DFT results

HSE06 run on CsSnI3 in Pnma finished: computed least direct gap = 1.13 eV, computed band gap with spin-orbit coupling = 0.75 eV
HSE06 run on Li2YBiI6 in P2_1/m finished: computed least direct gap = 1.66 eV
B3LYP run on Ac2NiMnO6 in R-3 finished: computed least direct gap = 3.81 eV, density = 8.84 g/cm³
r2SCAN+U run on orthorhombic CaVO3 in Pnma finished: computed least direct gap = 0.50 eV
HSE06 run on ZnPtO3 in R-3 finished: computed least direct gap = 3.50 eV
r2SCAN+U run on MgFeO2 in C2/m finished: computed least direct gap = 2.54 eV
HSE06 run on CaPb2Br6 in R-3m finished: computed least direct gap = 3.52 eV
r2SCAN0 run on LuYCl6 in Fm-3m finished: computed least direct gap = 6.59 eV, density = 2.80 g/cm³
HSEsol run on NaAgBrCl in P-6m2 finished: computed least direct gap = 3.07 eV, density = 3.75 g/cm³, energy above competing phases = 50 meV/atom
HSE06 run on W3Te2S4 in Cm finished: computed least direct gap = 1.52 eV
HSE06 run on LiMnBi in P4/nmm finished: computed least direct gap = 1.22 eV
r²SCAN run on PbCu2Mn2Fe2S7 in C2 finished: computed least direct gap = 0.84 eV
HSE06 run on TlBi3O4Cl2 in P4/mmm finished: computed least direct gap = 1.14 eV
r2SCANh run on TlInS2 in Cmc2_1 finished: computed least direct gap = 2.82 eV, density = 5.49 g/cm³, energy above competing phases = 10 meV/atom [measured: TlInS2 (monoclinic layered, C2/c): smallest direct gap = 2.28 eV (300 K, optical measurements)]
HSE06 run on CsKPtTe2 in Cmcm finished: computed least direct gap = 0.41 eV
HSE06 run on NaCrTe2 in P-3m1 finished: computed least direct gap = 1.54 eV